DFT results

formula & space group & system & theory & remark & highest phonon wavenumber at q = 0 (without LO–TO splitting) [cm-1] & experiment \\
\hline
NiZnSn2 & P-3m1 & - & LDA & without LO-TO splitting & 253 & - \\
SiGe & P-6m2 & - & GFN1-xTB (tight binding) & without LO-TO splitting & 380 & Si0.5Ge0.5 (diamond-type random alloy, Fd-3m): highest zone-centre phonon = 490 cm⁻¹ (film, 300 K, Raman scattering) \\
HfSnO4 & Cmmm & - & MS2 & without LO-TO splitting & 779 & - \\
In4P3As & Cm & - & GFN1-xTB (tight binding) & without LO-TO splitting & 342 & - \\
B1 lanthanum arsenide & - & (001) plane strained biaxially by -3.6%, remaining dimensions unchanged & CHGNet 0.3.0 (machine-learned potential) & without LO-TO splitting & 108 & - \\
InBTeF4 & F-43m & - & PET-MAD-S 1.6 (machine-learned potential) & without LO-TO splitting & 1047 & - \\
AuPt & P4/mmm & - & CHGNet 0.3.0 (machine-learned potential) & without LO-TO splitting & 119 & - \\
w-boron nitride & P6_3mc & (0001) in-plane biaxial strain of +1.5% & PET-OMAD-S (machine-learned potential) & without LO-TO splitting & 1099 & unstrained BN (hexagonal, AA' stacking, P63/mmc): highest zone-centre phonon = 1367 cm⁻¹ (infrared spectroscopy) \\
MgZn2O3 & R3 & - & PBEsol & without LO-TO splitting & 553 & - \\
Pb4SSe3 & P-6m2 & - & PBEsol & without LO-TO splitting & 176 & - \\
tantalum disulfide & - & nanosheet, +2% in-plane biaxial strain & PBE & without LO-TO splitting & 353 & - \\
beta-quartz silica & - & (0001) plane strained biaxially by +1.5%, remaining dimensions unchanged & non-SCC DFTB (tight binding) & without LO-TO splitting & 1175 & unstrained SiO2 (P42/mnm): highest zone-centre phonon = 966.2 cm⁻¹ (Raman) \\